| Formula | Space group | System | measured | Theory | Remark | Result |
|---|---|---|---|---|---|---|
| CaAgZnSi2 | I-4m2 | - | - | r2SCAN-L | - | density of states within about 0.4 eV of the Fermi level 0.197 states/eV per atom |
| Mn₃Fe₂Ge₃ (manganese iron germanide) | P6₃/mcm, #193 | osmium dopant on an iron site, 1 in 8 | - | LDA | doubtful: it includes the strain energy of another functional's geometry | substitution energy 0.99 eV |
| Sc₆Ge₂PS₃ | P1̄, #2 | - | - | optPBE-vdW | - | density of states within about 0.4 eV of the Fermi level 0.266 states/eV per atom |
| ordered HfS₁.₆Se₀.₄ | P3m1, #156 | tellurium dopant on a selenium site (site 1 of 2), 1 in 6 | undoped HfS1.6Se0.4 (alloy, P-3m1): band gap = 1.73 eV (300 K, optical absorption edge) | M08-HX | - | computed widest gap near the Fermi level 3.167 eV; computed gap between filled and empty levels 3.167 eV |
| intermetallic Ta₃Sn | Pm3̄n, #223 | cadmium dopant on a tantalum site, 1 in 24 | - | r2SCAN+SOC | - | substitution energy 1.10 eV |
| Mo4S3Te5 | Cm | - | - | rev-vdW-DF2 | - | volume 22.7 Å³ per atom |
| NaLi₂AcP₂ (sodium lithium actinium phosphide) | P3̄m1, #164 | neutral hydrogen at an interstitial site, 54-atom cell, from the pure elements | - | rev-vdW-DF2 | doubtful: it includes the strain energy of another functional's geometry | formation energy 0.82 eV |
| intermetallic Y₂FeGa₆ | Fm3̄m, #225 | - | - | r2SCAN | without LO-TO splitting | highest zone-center phonon frequency 259 cm⁻¹ |
| γ′-Co₄N | - | antimony dopant on a cobalt site (12-fold site), 1 in 28 | - | r2SCAN+rVV10 | - | density of states within about 0.4 eV of the Fermi level 0.788 states/eV per atom; spin polarisation near the Fermi level -74.37 %; net spin moment of the cell 43.83 μB; largest spin moment on one atom 2.114 μB |
| Ga₃PAsSb | P1, #1 | neutral vacant phosphorus site (site 1 of 2), 24-atom cell, from the pure elements | - | r2SCAN+D4 | doubtful: it includes the strain energy of another functional's geometry | formation energy 3.50 eV |
| chalcopyrite InCuTe₂ | - | manganese dopant on an indium site, 25% Mn | - | TASK | doubtful: the moment doesn't fit the electron count, so bands are partly filled on this k-mesh | net spin moment of the cell 4.207 μB; largest spin moment on one atom 4.461 μB |
| Al₃GaBAs₅(112̄0) surface | R3m, #160 | 3.9 Å film | - | PBEsol | - | surface energy 0.54 J/m² |
| AgCu₂TiS₄ (silver copper titanium sulfide) | I4̄2m, #121 | phosphorus dopant on a sulfur site, 1 in 16 | - | r2SCAN | - | substitution energy 1.49 eV |
| Si₇C₅Ge₂ | Imm2, #44 | phosphorus dopant on a germanium site, 1 in 4 | - | HSE06 | - | density of states within about 0.4 eV of the Fermi level 0.070 states/eV per atom |
| Ca2Zn2In | P4/mbm | neutral Ca vacancy, 30-atom cell, from the pure elements | - | MACE-MPA-0 (machine-learned potential) | - | formation energy 1.90 eV |
| La₃Mn₂N₅ (lanthanum manganese nitride) | Immm, #71 | (010)-oriented surface, 7.5 Å film | - | r2SCAN | not the ground state | surface energy 1.25 J/m² |
| intermetallic Y₃Sn₇ | Cmmm, #65 | - | - | r2SCAN+rVV10 | - | density of states within about 0.2 eV of the Fermi level 0.363 states/eV per atom |
| CdZn3S2Se2 | P-4m2 | neutral Cd interstitial, 32-atom cell | - | DD-r2SCANH | doubtful | computed widest gap near the Fermi level 1.423 eV |
| PdYBC | - | thin (100)-oriented layer, about 9 Å thick (on the ordered crystal's own axes), with Pt for the outermost Pd | - | HSE06 | - | computed band gap 0.00 eV |
| RuNi3Cu2 | P3m1 | - | - | PET-OMat-S (machine-learned potential) | - | shear modulus (Hill average) 83.36 GPa; Young's modulus (Hill average) 218.4 GPa; elastic constant C11 337.6 GPa; elastic constant C12 140.9 GPa; elastic constant C13 111.0 GPa; elastic constant C33 324.6 GPa |
| TaVO5 | P4/nmm | neutral V-on-Ta antisite, 28-atom cell, from the pure elements | - | r2SCAN | doubtful: it includes the strain energy of another functional's geometry | formation energy 2.78 eV |
| intermetallic Ni₅Cu₆ | C2/m, #12 | - | - | SevenNet-0 (machine-learned potential) | - | lowest optical phonon at the zone centre (negative if imaginary) 112.8 cm⁻¹ |
| Y5Sc4Rh4 | I4/m | (101) surface, 11.8 Å film | - | HISS | - | computed band gap 0.00 eV |
| Cu₂CsCl₂I(100) surface | P2₁/m, #11 | 14.1 Å film | - | HSE12s | - | electron affinity 1.95 eV |